Compound, Space group, System, Method, Remark, Result, measured
tetragonal Ga2GeTe4, #119, at 4 GPa, LDA, -, lattice constant a 5.575 Å; lattice parameter c 10.94 Å; crystal density 7.055 g/cm³; mean NN distance 2.741 Å; average of the 6 shortest interatomic distances from the Ga site 2.771 Å, -
Co3NiSi4, R3, -, PBEsol, -, enthalpy of formation -0.7 eV atom⁻¹, -
orthorhombic NiPd2Zn, #25, -, SevenNet-0 (machine-learned potential), -, lowest optical-branch frequency at the BZ center (negative for an imaginary mode) 76.83 cm-1, -
tungsten disulphide, -, "nanosheet, on the lattice of WSe2", PBE0@PBE, -, IP 6.0 eV, -
HInO2, Pmn21, -, r2SCAN+D4, -, electron band mass 0.26 m_0, -
orthorhombic Al2NiRu, #65, +3% uniaxial strain along [100], PET-MAD-S 1.6 (machine-learned potential), -, E_strained − E_unstrained 8.753 meV atom⁻¹; longitudinal stress in uniaxial tension (+) or compression (−) 7.241 GPa, -
Ca5V4NiO15, P-3m1, -, r2SCAN, -, "calculated k-mesh bandgap (can be wider than the actual bandgap, values under 0.1 eV given as 0) 0.00 eV", -
Ba2YNbO6, Fm-3m, -, PBEsol, -, lattice constant a 8.409 Å; crystal density 6.171 g/cm³; mean NN distance 2.208 Å; minimum distance from O to its nearest neighbors 1.988 Å; maximum first-shell O–neighbour separation r_max 2.216 Å, "a = 8.434 Å (295 K, powder XRD), density = 6.11 g/cm³"
monoclinic Nb2S5, #12, -, SevenNet-l3i5 (machine-learned potential), -, lowest optical-branch frequency at the BZ center (negative for an imaginary mode) 43.35 cm-1, -
fcc antimony, -, -, PBE+SOC, -, N(E) within ~0.2 eV of E_F 0.665 states/eV per atom; average v_F 14.19 10⁵ m/s, -
hexagonal C2SiSn, #187, -, LDA, -, atomic volume 16 Å^3/atom, -
orthorhombic GaHgInSe4, #39, -, MACE-MPA-0 (machine-learned potential), -, atomic volume 29 Å^3/atom, -
hexagonal Co8Ge3Si, #187, at 2.5 GPa, PBEsol, -, atomic volume 11 Å^3/atom, -
tetragonal C2TlYZn, #115, -, rev-vdW-DF2, -, atomic volume 19 Å^3/atom, -
orthorhombic GeO4Si, #44, at 2.5 GPa, HSE06@PBE, -, calculated E_gap 6.3 eV, -
rhombohedral HgS2Zn, #160, at 2 GPa, PBE, -, lowest optical-branch frequency at the BZ center (negative for an imaginary mode) 36.90 cm-1, -
tetragonal chromium mononitride, #139, +2.4% biaxial strain in the (001) plane, PBE, doubtful, N(E) within ~0.4 eV of E_F 0.471 states/eV per atom, -
rhombohedral BiO2Rb, #166, -, r2SCAN+SOC, -, calculated E_gap 0.8 eV, -
cubic Ga4NSb3, #215, -, r2SCAN, -, calculated E_gap 0.0 eV, -
rhombohedral Ge2Si5, #160, -, PET-OMAD-S (machine-learned potential), -, atomic volume 21 Å^3/atom, -
Ge9Si7, Pm, -2.4% biaxial strain in the (100) plane, PBEsol, -, lattice constant a 6.896 Å; lattice constant b 3.843 Å; lattice parameter c 12.59 Å; crystal density 4.231 g/cm³; mean NN distance 2.360 Å; minimum distance from Si to its nearest neighbors 2.313 Å, -
tetragonal Co6FePt, #123, -, EAM (force field), -, atomic volume 12 Å^3/atom, -
orthorhombic Ga2In2P3Sb, #38, +3% biaxial strain in the (010) plane, PBEsol, -, atomic volume 26 Å^3/atom, -
wurtzite indium(III) arsenide, #186, -, HSE06, -, calculated E_gap 0.5 eV, "InAs (wurtzite, P63mc): band gap = 0.48 eV (nanostructure, 10 K, polarized photocurrent spectroscopy)"